compound	symmetry	case	functional	remark	top zone-centre optical mode [cm⁻¹]	experiment
tetragonal Ca$_6$PSbCl$_6$	P4/mmm	-	DFT (PBE)	without LO-TO splitting	307	-
Ba2CuMoSe6	I4/m	-	PET-OMat-S (machine-learned potential)	without LO-TO splitting	200	-
orthorhombic HfO$_2$	Pca2$_1$	-	DFT-LDA	without LO-TO splitting	752	HfO2 (monoclinic, P21/c): highest zone-centre phonon = 774 cm⁻¹ (highest Raman-active mode, Raman spectroscopy)
cubic TiSiO$_4$	F$\bar{4}$3m	-	r2SCAN+D3(BJ)-ATM	without LO-TO splitting	1099	-
tetragonal Li$_2$HgSiTe$_4$	I$\bar{4}$2m	-	DFT (PBEsol)	without LO-TO splitting	374	-
tetragonal Li$_3$PS$_4$	I$\bar{4}$2m	+2% [110] uniaxial strain, lateral dimensions fixed	PET-OMat-S (machine-learned potential)	without LO-TO splitting	513	-
cubic LiRh$_2$As	Fm$\bar{3}$m	under an applied pressure of 6 GPa	optB88-vdW	without LO-TO splitting	436	-
rock-salt ScN	Fm-3m	-	MACE-MPA-0 (machine-learned potential)	without LO-TO splitting	288	ScN (Fm-3m): highest zone-centre phonon = 340.7 cm⁻¹ (film, spectroscopic ellipsometry)
tetragonal ordered Si$_{0.25}$Ge$_{0.75}$	P$\bar{4}$m2	under biaxial strain of +1.2% in the (001) plane	GFN1-xTB (tight binding)	without LO-TO splitting	311	-
trigonal ordered CdS$_{0.5}$Se$_{0.5}$	P3m1	-	DFT (PBE)	without LO-TO splitting	248	-
BaPbTi2O6	P4mm	-	DFT (PBE)	without LO-TO splitting	737	-
monoclinic InB$_4$Sb$_5$	Cm	-	PET-OMat-S (machine-learned potential)	without LO-TO splitting	550	-